DFT results

HISS run on bismuth thiobromide (BiSBr) (space group P21/m, No. 11) finished: theoretical smallest direct gap = 2.833 eV, hole mass (harmonic mean over directions) = 1.456 m_e; vs experiment: BiSBr (Pnma): smallest direct gap = 2.25 eV (nanostructure, optical absorption)